First-principles data

Q: What does r2SCAN+rVV10 give for LiSb2S4 (space group Fd-3m)?
A: The volume is 23.2 Å³/atom.

Task: estimate the HSEsol result for ZnGaAlSiAs4 (space group I-4).
Answer: volume 21.7 Å³/atom

Task: estimate the HSEsol result for CdP2 (space group Pna21).
Answer: volume 22.7 Å³/atom
Experiment gives CdP2 (Pna21) a volume of 23.07 Å³/atom (diffraction).

Task: estimate the HSE result for Cs4B6Bi5Sb6 (space group F23).
Answer: volume 37.3 Å³/atom

Q: What does r2SCAN+rVV10 give for zirconium selenite (Zr(SeO3)2) (space group Pa-3)?
A: The volume is 17.1 Å³/atom.

Q: What does r²SCAN give for Ba5SnBr4 (space group I4/m)?
A: The volume is 39.0 Å³/atom.

Q: What does r²SCAN give for ZrWRe2N6 (space group Ama2)?
A: The volume is 11.5 Å³/atom.

Task: estimate the r2SCAN+U result for SrLaMnNbO6 (space group Pc).
Answer: volume 13.2 Å³/atom

Task: estimate the r²SCAN result for NiCu3Be4 (space group I4/mmm).
Answer: volume 9.3 Å³/atom

Task: estimate the r²SCAN result for TiW3B4 (space group Pmm2).
Answer: volume 10.3 Å³/atom

Task: estimate the r2SCAN+rVV10 result for RbGeTe2 (space group I-42m).
Answer: volume 33.9 Å³/atom

Q: What does r²SCAN give for LiCa2C12As (space group P-3m1)?
A: The volume is 11.6 Å³/atom.

Task: estimate the r²SCAN result for Ag5Mn4Ga5CrTe15 (space group Cm).
Answer: volume 30.9 Å³/atom

Q: What does r²SCAN give for Ca3InO (space group Pm-3m)?
A: The volume is 23.0 Å³/atom.

Q: What does r2SCAN+rVV10 give for Tl3LaS3 (space group R-3)?
A: The volume is 30.9 Å³/atom.

Q: What does r2SCAN+U give for PdCrF5 (space group C2/c)?
A: The volume is 13.1 Å³/atom.

Q: What does r2SCAN+rVV10 give for Ba2Sr2AsPH2 (space group P21)?
A: The volume is 26.7 Å³/atom.

Q: What does r²SCAN give for CuAlGe2P4 (space group I-4)?
A: The volume is 19.4 Å³/atom.

Task: estimate the r²SCAN result for YRhN2 (space group R-3m).
Answer: volume 11.5 Å³/atom

Q: What does r2SCAN+U give for calcium pyrovanadate (Ca2V2O7) (space group C2/m)?
A: The volume is 14.7 Å³/atom.

Q: What does r²SCAN give for ErCoGa (space group Pnma)?
A: The volume is 17.5 Å³/atom.
Experiment gives it a volume of 17.64 Å³/atom (diffraction).

Task: estimate the r²SCAN result for CsB3Se5 (space group P21/c).
Answer: volume 23.4 Å³/atom

Task: estimate the r²SCAN result for V4S7 (space group P-3).
Answer: volume 17.8 Å³/atom

Q: What does r²SCAN give for Ac2Ti2O7 (space group Cmc21)?
A: The volume is 13.3 Å³/atom.